First-principles data

- CaH2 (space group Fm-3m): DFT (PBEsol) V/N 12.9 A^3/atom [lab value: CaH2 (Pnma): volume 12.23 Å³/atom (293 K, diffraction)]
- Rb2IF (space group No. 123): r2SCAN+D3(BJ) computed band-gap energy 4.62 eV
- CaMg2Sb2 (space group P-3m1): GW (G₀W₀@PBEsol) computed minimum direct energy gap 1.992 eV
- MnP-type NiSi (space group Pnma): r2SCAN meta-GGA V/N 11.9 A^3/atom [lab value: volume 12.15 Å³/atom (diffraction)]
- NbVC (space group P3m1): r2SCAN meta-GGA (remark: without LO-TO splitting) ω_max(Γ) 633 cm^-1
- δ-HfN: DFT-LDA bulk modulus B 309 GPa [lab value: bulk modulus 306 GPa (rock salt, from single-crystal elastic constants)]
- rock-salt CaS (space group Fm-3m), +2% uniaxial strain along [001]: DFT (PBEsol) bulk modulus B 58 GPa [lab value: CaS (Fm-3m): bulk modulus 64 GPa (high-pressure equation of state)]
- Pt5AlP (space group No. 123): DFT-LDA V/N 14.5 A^3/atom